Simulation summary

[vdW-DF2] triclinic C10H18Br2N4S2Sn (space group P-1), uniaxial ε_[010] = +2.4%, ε⊥ = 0 (remark: doubtful: the cells may differ in a second way, such as a distortion that only some of them made, so their differences needn't come from the stated change): harmonic mean of the directional hole effective masses = 4.217 m_0
[PBEsol+D3] carbon dioxide-III (space group Cmce), +1.5% equibiaxial strain in (010) (remark: doubtful: the cell isn't fully relaxed): volume = 13 Å^3/atom [measured: unstrained CO2 (Pa-3): volume = 14.82 Å³/atom (150 K, diffraction)]
[HSE] LaIrCoO6 (space group P312), at 8 GPa: total magnetic moment per atom = 0.3 μB/atom
[PET-OMAD-S (machine-learned potential)] YSiGe (space group P63/mmc): ΔHf = -0.6 eV per atom
[HSE] trigonal BaCaIrZn6 (space group P3m1): volume = 21 Å^3/atom
[HSE] tetragonal CsRb2ReO4 (space group I-4): lattice constant a = 6.534 Å, c lattice constant = 8.504 Å, ρ = 5.069 g/cm³, mean nearest-neighbor separation = 2.227 Å
[HSE06+D3] monoclinic C10H8N2 (space group P2_1/c), 1.5 GPa: volume = 9 Å^3/atom [measured: C10H8N2 (P21/c) at ambient pressure: volume = 10.67 Å³/atom (100 K, diffraction)]
[WC] cubic Rb3CoH6 (space group Fm-3m), +2.4% equibiaxial strain in (111): electron effective mass m* = 0.68 m_0
[r²SCAN+rVV10] trigonal Nb2VSnSe8 (space group P3m1): average DOS within approximately ±0.4 eV of the Fermi level = 0.470 states/eV per atom, spin polarization near the Fermi level = 34.02 %, largest on-site spin moment = 1.460 μ_B
[GGA-PBEsol] tetragonal Sr4In3AuN4 (space group I4mm): average DOS within approximately ±0.4 eV of the Fermi level = 0.377 states/eV per atom
[GGA-PBEsol] orthorhombic FeCoNi4 (space group Pmmm): ρ = 9.218 g/cm³, mean nearest-neighbor separation = 2.445 Å, lattice constant a = 2.451 Å, cell parameter along the b axis = 3.477 Å, c lattice constant = 7.389 Å, avg. NN distance at the Fe site (12 neighbors) = 2.463 Å
[r²SCAN] orthorhombic Ge2Si11C (space group Imm2), +2.4% (100) biaxial strain, out-of-plane dimension fixed: calculated E_gap = 0.0 eV